Computed values

1. V3W (Fm-3m): DFT (PBEsol) atomic volume 13.6 Å^3/atom
2. Cs2NaLiZn2Se4 (C222): DFT (r2SCAN) atomic volume 27.3 Å^3/atom
3. monoclinic PtAl (C2/m): r2SCAN+rVV10 atomic volume 14.5 Å^3/atom
4. hexagonal niobium monosulfide (P-6m2), +2% biaxial strain in the (10-10) plane: DFT-LDA atomic volume 15.3 Å^3/atom; vs lab value: unstrained NbS (P-6m2): volume 15.55 Å³/atom (diffraction)
5. Au4Ag2ZnCd (I4/mmm), +3% uniaxial strain along [110]: DFT (r2SCAN) atomic volume 17.4 Å^3/atom
6. tetragonal KAlSiO4 (I-4), +2.4% biaxial strain in the (110) plane: MACE-MPA-0 (machine-learned potential) atomic volume 16.5 Å^3/atom; vs lab value: unstrained KAlSiO4 (P63): volume 14.35 Å³/atom (diffraction)
7. trirutile-type magnesium tantalate: DFT (PBEsol) atomic volume 11.4 Å^3/atom; vs lab value: volume 11.38 Å³/atom (diffraction)
8. tetragonal InCoCu2Sn8 (I4/mmm): HSE12s atomic volume 23.5 Å^3/atom
9. orthorhombic Eu2Rh4AsP3 (Amm2): DFT (r2SCAN) atomic volume 16.5 Å^3/atom
10. monoclinic Mg4TaNbN6 (C2): r2SCAN+D3(BJ)-ATM atomic volume 10.3 Å^3/atom
11. Ti4AuAsO2 (P-6m2): DFT (PBEsol) atomic volume 12.9 Å^3/atom
12. monoclinic ordered BCl0.5Br2.5 (Pm), at 4 GPa: rVV10 atomic volume 23.4 Å^3/atom
13. orthorhombic Y2PtGe (Amm2): hybrid DFT (HSE06) atomic volume 22.6 Å^3/atom
14. tetragonal Hf3SnO8 (I-42m), +2.4% biaxial strain in the (001) plane: DFT (r2SCAN) atomic volume 11.6 Å^3/atom
15. Al5N2P3 (R3m): BEEF-vdW atomic volume 16.4 Å^3/atom
16. cubic Mo3Ru (Pm-3n): DFT-LDA atomic volume 14.7 Å^3/atom